At the r2SCAN level, Zr$_{18}$Mo$_6$PdRh$_{11}$ [P-31m, no. 162] shows a lattice constant a of 8.074 angstrom and a c of 11.39 angstrom.
At the r2SCAN level, CdHgSTe [R3m] shows a lattice constant a of 4.414 angstrom and a c of 43.20 angstrom.
At the r2SCAN level, Fe$_{16}$Co$_4$Ni$_{11}$Pt [Fmmm, no. 69] shows a lattice constant a of 10.35 angstrom, a lattice constant b of 10.40 angstrom and a c of 13.60 angstrom.
At the r2SCAN level, an oxygen substitutional on nitrogen (ON) in Ga$_4$N$_2$PAs [Pmm2, no. 25] (dopant: O, 25%) shows a lattice constant a of 3.613 angstrom, a lattice constant b of 7.224 angstrom, a c of 4.957 angstrom, an average distance from the dopant site to its 4 nearest neighbors of 2.137 angstrom and a volumetric strain based on volume per atom of 1.504 %.
According to r2SCAN, Y$_2$Sc$_2$O [P4/mmm, no. 123] has a lattice constant a of 5.095 angstrom and a c of 4.220 angstrom.
At the r2SCAN level, a manganese substitutional on copper (MnCu) in AgCu$_2$PSe$_4$ [I-42m, no. 121] (1 out of 8) shows a lattice constant a of 5.807 angstrom, a c of 10.50 angstrom, an average distance from the dopant site to its 4 nearest neighbors of 2.491 angstrom and a volumetric strain based on volume per atom of 1.771 %.
At the PBEsol level, TmNi2P2 [I4/mmm] shows a lattice constant a of 3.805 angstrom, a c of 9.292 angstrom, a crystallographic density D$_x$ of 8.597 g/cc, a mean nearest-neighbour distance of 2.379 angstrom and a shortest interatomic contact of 2.244 angstrom. Experiment gives TmNi2P2 (I4/mmm) a = 3.823, c = 9.31 Å.
According to PBEsol, FeSn2 [Fmmm] has a lattice constant a of 5.246 angstrom, a lattice constant b of 9.101 angstrom and a c of 9.118 angstrom.
At the r2SCAN level, BaSrGa$_2$Al$_2$ [P4mm, no. 99] shows a lattice constant a of 4.442 angstrom and a c of 8.057 angstrom.
At the r2SCAN level, Rh$_3$Pt$_5$ [C2, no. 5] shows a lattice constant a of 5.494 angstrom, a lattice constant b of 5.494 angstrom and a c of 8.262 angstrom.
At the r2SCAN level, a lead substitutional on ruthenium (PbRu) in Ba$_3$ZrRu$_2$O$_9$ [P6$_3$/mmc, no. 194] (1 out of 4) shows a lattice constant a of 5.857 angstrom, a c of 14.62 angstrom, an average distance from the dopant site to its 6 nearest neighbors of 2.165 angstrom and a volumetric strain based on volume per atom of 4.327 %.
At the HSE06 level, Na3InCl6 [R3] shows a lattice constant a of 6.909 angstrom and a c of 18.46 angstrom.
At the r2SCAN level, S substituting for N (site 5 of 5) in V2W4CN5 [P3m1] (20% S) shows a lattice constant a of 2.861 angstrom, a c of 17.56 angstrom, an average distance from the dopant site to its 6 nearest neighbors of 2.515 angstrom and a volumetric strain based on volume per atom of 6.738 %.
At the PBEsol level, PaRu2In [I4/mmm] (under -0.8% of biaxial strain in the (001) plane) shows a lattice constant a of 4.630 angstrom and a c of 6.702 angstrom.
According to r2SCAN, SrCuTeO$_6$ [P312, no. 149] has a lattice constant a of 5.091 angstrom and a c of 5.426 angstrom.
At the r2SCAN level, La$_8$Rh$_5$Ag [I-4, no. 82] shows a lattice constant a of 9.171 angstrom and a c of 8.893 angstrom.
At the r2SCAN level, a gallium substitutional on aluminum (GaAl) in SrScPd$_2$Al [I-4m2, no. 119] (1 out of 5) shows a lattice constant a of 4.283 angstrom, a c of 11.83 angstrom, an average distance from the dopant site to its 4 nearest neighbors of 2.704 angstrom and a volumetric strain based on volume per atom of -0.247 %.
According to PBEsol, a gold substitutional on gallium (AuGa) in MnGaGe [P4/nmm, no. 129] (1 out of 8) has a lattice constant a of 3.864 angstrom, a c of 5.850 angstrom, an average distance from the dopant site to its 9 nearest neighbors of 2.680 angstrom and a volumetric strain based on volume per atom of 1.023 %.
According to PBEsol, In5Ga2P6As [R3m] has a lattice constant a of 4.089 angstrom and a c of 70.33 angstrom.
According to HSE06, F substituting for N (site 4 of 8) in ZnN6 [C2] (2.78% F) has a lattice constant a of 11.16 angstrom, a lattice constant b of 5.760 angstrom, a c of 7.301 angstrom, an average distance from the dopant site to its 2 nearest neighbors of 1.516 angstrom and a volumetric strain based on volume per atom of -0.078 %.
At the r2SCAN level, a gallium substitutional on lead (GaPb) in TlPbI$_3$ [Cmcm, no. 63] (1 out of 6) shows a lattice constant a of 4.630 angstrom, a lattice constant b of 15.20 angstrom, a c of 11.78 angstrom, an average distance from the dopant site to its 6 nearest neighbors of 3.028 angstrom and a volumetric strain based on volume per atom of -2.271 %.
According to r2SCAN, a copper substitutional on silver (CuAg) (8-fold site) in SrAg$_4$Zn [P-6m2, no. 187] (1 out of 24) has a lattice constant a of 5.755 angstrom, a c of 4.380 angstrom, an average distance from the dopant site to its 8 nearest neighbors of 2.706 angstrom and a volumetric strain based on volume per atom of -0.939 %.
At the r2SCAN level, Sc3AsS2 [P-3m1] shows a lattice constant a of 3.752 angstrom and a c of 9.164 angstrom.
At the HSE06 level, Cs$_2$Li$_3$I$_5$ [C2/m, no. 12] shows a lattice constant a of 16.84 angstrom, a lattice constant b of 4.735 angstrom, a c of 11.05 angstrom and a conventional unit-cell parameter β of 115.2 degrees. When Cs2Li3I5 (C2/m) is measured, a = 16.668, b = 4.721, c = 10.987 Å (on the paper's own axes).